DFT results

crystal & symmetry & system & functional & result & experiment \\
\hline
TiPtAl2 & P3m1 & - & r²SCAN & B_0 136 GPa & - \\
aluminum antimonide (AlSb) & F-43m & - & PBEsol & G_H 29.17 GPa; aggregate Young's modulus Y (VRH) 74.10 GPa; C11 80.73 GPa; C12 40.17 GPa; C44 37.22 GPa & shear modulus 33 GPa (polycrystal, 298 K), Young's modulus 79.4 GPa (zincblende, isotropic polycrystal average), C11 89.4 GPa (ZnS type, single crystal, adiabatic), C12 44.27 GPa (single crystal, 300 K), C44 40.76 GPa (single crystal, 298 K) \\
diamond-cubic Ge & Fd-3m & -0.75% biaxial strain in the (001) plane & PBEsol on HSE06 bands with spin–orbit coupling & isotropic average of the electron mobility at room temperature 3384 cm² V⁻¹ s⁻¹; average electron mobility in the strained plane at room temperature 3348 cm² V⁻¹ s⁻¹; mobility of electrons along the normal to the strained plane at room temperature 3455 cm² V⁻¹ s⁻¹; Tr(μ_h)/3 at room temperature 4331 cm² V⁻¹ s⁻¹; average μ_h in the strain plane at room temperature 5058 cm² V⁻¹ s⁻¹ & unstrained Ge (Fd-3m): hole mobility 1900 cm²/(V s) (bulk); unstrained Ge (cubic, Fd-3m): electron mobility 3900 cm²/(V s) (300 K) \\
NbMo & Pm-3m & - & PBE & B_0 216 GPa & - \\
MgCu2-type SrAl2 & - & - & PET-OMAD-S (machine-learned potential) & G_H 35.79 GPa; aggregate Young's modulus Y (VRH) 86.42 GPa; C11 97.78 GPa; C12 24.91 GPa; C44 35.37 GPa; isotropic Poisson ratio (VRH) 0.207 & - \\
PdRh3 & Pm-3m & - & MACE-MPA-0 (machine-learned potential) & atomic volume 14 A^3/atom & - \\
InGa2N3 & I-4m2 & - & AM05 & atomic volume 13 A^3/atom & - \\
ordered Si0.25Ge0.75O2 & Immm & - & PET-OMAD-S (machine-learned potential) & G_H 140.2 GPa; aggregate Young's modulus Y (VRH) 351.1 GPa; highest phonon frequency at q = 0 for the cell used in the calculation 838.4 1/cm; alloy formation enthalpy from the P42/mnm parent compounds GeO2 and SiO2 16.76 meV atom⁻¹; isotropic Poisson ratio (VRH) 0.252; longitudinal wave velocity of the polycrystalline aggregate 8.585 km s⁻¹ & - \\
MgPd3 & I4/mmm & - & r²SCAN & DOS within ~0.2 eV of E_F 0.587 states/eV per atom; ⟨v_F⟩ 3.122 10⁵ m/s; polarization-averaged intraband plasma energy 3.798 eV; Drude plasma frequency for light polarized in the basal plane 3.789 eV; c-axis unscreened plasma energy 3.816 eV; ρ_0λ averaged over transport directions 17.41 10⁻¹⁶ Ω m² & - \\
β-H2CdO2 & - & - & LDA & average electron effective mass 0.31 m₀ & - \\
cubic boron arsenide & F-43m & +2.25% biaxial (001) strain at constant perpendicular cell length & PBE & strain energy 13.61 meV atom⁻¹; mean in-plane stress (negative in compression) 6.600 GPa & - \\
zinc-blende ZnS & F-43m & - & PBE+SOC & atomic volume 21 A^3/atom & volume 19.78 Å³/atom (diffraction) \\